First-principles data

Formula  Space group  System  Functional  Remark  Result  experiment
Pd5Co  No. 155  -3% (0001) biaxial strain  DFT (PBEsol)  -  relative change in the (0001) interplanar spacing 2.579 %  -
SbOBr  P4/nmm  -  HSE06+D3  -  computed energy band gap 2.39 eV  -
MnWCr4  Pmma  -  PET-OMat-S (machine-learned potential)  -  min. optical phonon freq. at Γ (imag. as negative) 108.9 cm-1  -
Sn2NiCoCu  No. 156  -  RPA@r²SCAN  -  ΔE_f 0.00 eV atom⁻¹  -
ordered WGe0.5Sn1.5  No. 8  shear strain of +4.5% between the [010] and [001] directions  DFT (r2SCAN)  -  mean distance to the closest neighbouring atom 2.751 Å; shortest bond length from Ge to its first coordination sphere 2.680 Å; d_max from Ge to its first coordination shell 3.040 Å  -
BaSb4O6  No. 123  at the lattice parameters of BaV4O6  SCAN+rVV10  -  electronic DOS in a window of about ±0.4 eV centered on the Fermi energy 0.174 states/eV per atom  -
AgRb4I5  No. 71  -  DFT (PBEsol)  -  atomic volume 42.9 Å³ per atom  -
Co3Ni2Ge  No. 164  -  SCAN  doubtful  ΔE_f -0.04 eV atom⁻¹  -
TaBiO4  No. 141  -  LAK  -  ΔE_f -2.39 eV atom⁻¹  -
ordered Pd4Se0.5S0.5  No. 81  +1.6% [100] uniaxial strain, lateral dimensions fixed  DFT (PBEsol)  -  electronic DOS in a window of about ±0.2 eV centered on the Fermi energy 0.496 states/eV per atom; ΔE vs. the undeformed cell 2.787 meV per atom; longitudinal stress in uniaxial tension (+) or compression (−) 3.683 GPa  -
In5Cu3Ag2  No. 156  -  DFT (r2SCAN)  doubtful: it includes the strain energy of another functional's geometry  ΔE_f 0.14 eV atom⁻¹  -
MoPt2Se6  C2/m  -  r²SCAN+rVV10  -  electronic DOS in a window of about ±0.2 eV centered on the Fermi energy 0.228 states/eV per atom; spin polarization P close to the Fermi level 73.52 %; maximum spin magnetic moment on a single atom 1.777 μB  -
SrPtO3  Imma  -  MACE-MPA-0 (machine-learned potential)  -  min. optical phonon freq. at Γ (imag. as negative) 13.96 cm-1  -
AuScSe2  P3m1  -  DFT (PBEsol)  -  D_calc 7.242 g/cc; mean distance to the closest neighbouring atom 2.573 Å; unit-cell edge length a 3.996 Å  -
Mn2Fe3Ni2  I4mm  -  PBEsol+DMFT  -  maximum PM-phase persistent d-shell moment 1.592 μB; max. instantaneous d moment 2.296 μB; quasiparticle mass renormalisation 2.394  -
Si  No. 206  ε_[001] = +3.6%, uniaxial  HISS  -  atomic volume 18.5 Å³ per atom  unstrained Si (Ia-3): volume 18.26 Å³/atom (diffraction)
Mg3LuTe4  Cmmm  -  PET-OMat-S (machine-learned potential)  -  min. optical phonon freq. at Γ (imag. as negative) 41.13 cm-1  -
PbSn3Ru2  No. 42  -  optB86b-vdW  -  ΔE_f -0.06 eV atom⁻¹  -
Ni5Fe  No. 47  shear strain of +1.12% between the [001] and [010] directions  DFT-LDA  -  electronic DOS in a window of about ±0.2 eV centered on the Fermi energy 1.180 states/eV per atom; spin polarization P close to the Fermi level -69.18 %; maximum spin magnetic moment on a single atom 2.633 μB  -
Ca2ZnSb2  C2/m  -  DFT (PBEsol)  -  atomic volume 26.3 Å³ per atom  -
Al4Co3Pt  No. 229  -  DFT (PBEsol)  -  atomic volume 12.2 Å³ per atom  -
Mo3Nb2Se10  No. 8  external pressure of 1 GPa  rVV10  -  atomic volume 21.3 Å³ per atom  -
CuLa2O4  No. 139  at the lattice parameters of Gd2CuO4  PBEsol+DMFT  -  computed energy band gap 0.00 eV  -
In7AuBa2  No. 115  -  LAK  doubtful  electronic DOS in a window of about ±0.2 eV centered on the Fermi energy 0.342 states/eV per atom  -